Computed values

K2NiF4-type Ca2SiO4 (ε_biax = +2% in the (100) plane) was studied in PBEsol (remark: without LO-TO splitting), where its maximum zone-center phonon frequency (no LO-TO splitting) equals 781 cm-1.
Within PBEsol, PdMo2Si3 (Amm2) (in the Mo2GeSi3 lattice) (remark: without LO-TO splitting) is found to have a maximum zone-center phonon frequency (no LO-TO splitting) of 344 cm-1.
Within GFN1-xTB (tight binding), ordered W0.5Mo0.5Se2 (Cm) (under 4 GPa) (remark: without LO-TO splitting) is found to have a maximum zone-center phonon frequency (no LO-TO splitting) of 314 cm-1.
LaAuGa6 (P4/mmm) (at 5 GPa) was studied in PET-OMAD-S (machine-learned potential) (remark: without LO-TO splitting), where its maximum zone-center phonon frequency (no LO-TO splitting) equals 275 cm-1.
Within HSE06, MnCaS2O8 (C2/m) (remark: without LO-TO splitting) is found to have a maximum zone-center phonon frequency (no LO-TO splitting) of 1268 cm-1.
Within r2SCAN, Zn3BeS4 (R3m) (remark: without LO-TO splitting) is found to have a maximum zone-center phonon frequency (no LO-TO splitting) of 595 cm-1.
Mn2N (P63/mmc) (at 6 GPa) was studied in LDA (remark: without LO-TO splitting), where its maximum zone-center phonon frequency (no LO-TO splitting) equals 651 cm-1.
Within MACE-MPA-0 (machine-learned potential), AgScSSe (R-3m) (remark: without LO-TO splitting) is found to have a maximum zone-center phonon frequency (no LO-TO splitting) of 278 cm-1.
TiPtS2Se2 (P-3m1) (at 6 GPa) was studied in r2SCAN+D3(BJ) (remark: without LO-TO splitting), where its maximum zone-center phonon frequency (no LO-TO splitting) equals 364 cm-1.
KCsSe (P42/mmc) (in the CsRbSe lattice) was studied in PBEsol (remark: without LO-TO splitting), where its maximum zone-center phonon frequency (no LO-TO splitting) equals 110 cm-1.
AgCuZrMg (F-43m) was studied in HSE06 (remark: without LO-TO splitting), where its maximum zone-center phonon frequency (no LO-TO splitting) equals 249 cm-1.
AlIn4AgSe8 (P-42m) was studied in r2SCAN (remark: without LO-TO splitting), where its maximum zone-center phonon frequency (no LO-TO splitting) equals 359 cm-1.
ZnNiF4 (I-4) was studied in PBEsol (remark: without LO-TO splitting), where its maximum zone-center phonon frequency (no LO-TO splitting) equals 532 cm-1.
Within PBEsol, AlGa2P2N (Cm) (remark: without LO-TO splitting) is found to have a maximum zone-center phonon frequency (no LO-TO splitting) of 661 cm-1.
Within r2SCAN, RhFeF6 (R-3) (remark: without LO-TO splitting) is found to have a maximum zone-center phonon frequency (no LO-TO splitting) of 590 cm-1.
CuPtSr2As2 (P-6m2) was studied in PET-MAD-S 1.6 (machine-learned potential) (remark: without LO-TO splitting), where its maximum zone-center phonon frequency (no LO-TO splitting) equals 210 cm-1.
Within HSE06, CuAgLa2 (P4/mmm) (remark: without LO-TO splitting) is found to have a maximum zone-center phonon frequency (no LO-TO splitting) of 107 cm-1.
Rh5W3 (Amm2) was studied in PBEsol (remark: without LO-TO splitting), where its maximum zone-center phonon frequency (no LO-TO splitting) equals 249 cm-1.
Ga3RuFe2 (P4/mmm) was studied in r2SCAN (remark: doubtful: it relaxed to a cell whose proportions differ from the given one's by over 8%; without LO-TO splitting), where its maximum zone-center phonon frequency (no LO-TO splitting) equals 243 cm-1.
AgIr2Sc3 (P4/mmm) was studied in PBEsol (remark: without LO-TO splitting), where its maximum zone-center phonon frequency (no LO-TO splitting) equals 318 cm-1.
AsCl2Br (P1) (at 2 GPa) was studied in LDA (remark: doubtful: it relaxed to a cell whose proportions differ from the given one's by over 8%; without LO-TO splitting), where its maximum zone-center phonon frequency (no LO-TO splitting) equals 330 cm-1.
Within rVV10, Pt2VSe4Te2 (C2/m) (remark: without LO-TO splitting) is found to have a maximum zone-center phonon frequency (no LO-TO splitting) of 224 cm-1.
Within PBEsol, Pb3ZnSTe3 (R3m) (remark: without LO-TO splitting) is found to have a maximum zone-center phonon frequency (no LO-TO splitting) of 191 cm-1.
CrNb5 (Cmmm) (under 15 GPa) was studied in PET-OMat-S (machine-learned potential) (remark: without LO-TO splitting), where its maximum zone-center phonon frequency (no LO-TO splitting) equals 277 cm-1.
Mo5Nb2Ta (I4/mmm) (ε_biax = -1.5% in the (001) plane) was studied in PBEsol (remark: without LO-TO splitting), where its maximum zone-center phonon frequency (no LO-TO splitting) equals 268 cm-1.
Ru2TiCN2 (P-3m1) was studied in HSE06 (remark: without LO-TO splitting), where its maximum zone-center phonon frequency (no LO-TO splitting) equals 605 cm-1.
Within r2SCAN+D3(BJ), InS (R-3m) ((0001) biaxial strain, ε_∥ = -3%, ε_⊥ = 0) (remark: without LO-TO splitting) is found to have a maximum zone-center phonon frequency (no LO-TO splitting) of 319 cm-1. When unstrained InS (Pnnm) is measured, the highest zone-centre phonon is 317.6 cm⁻¹ (single crystal, 300 K, Raman scattering).
CoNi5 (P-6m2) was studied in EAM (force field) (remark: without LO-TO splitting), where its maximum zone-center phonon frequency (no LO-TO splitting) equals 311 cm-1.
rocksalt ZrC was studied in PBEsol (remark: without LO-TO splitting), where its maximum zone-center phonon frequency (no LO-TO splitting) equals 442 cm-1. As measured, it has a zone-centre TO phonon of 13 THz (zone-centre optical mode, TO and LO not distinguished).
Within PET-OMat-S (machine-learned potential), ZrIrZnIn (F-43m) (+2% uniaxial strain along [110], other dimensions held) (remark: without LO-TO splitting) is found to have a maximum zone-center phonon frequency (no LO-TO splitting) of 182 cm-1.
TaNiCu4 (F-43m) was studied in HISS (remark: without LO-TO splitting), where its maximum zone-center phonon frequency (no LO-TO splitting) equals 407 cm-1.
Within GFN1-xTB (tight binding), AlB4P3As2 (R3m) (remark: without LO-TO splitting) is found to have a maximum zone-center phonon frequency (no LO-TO splitting) of 721 cm-1.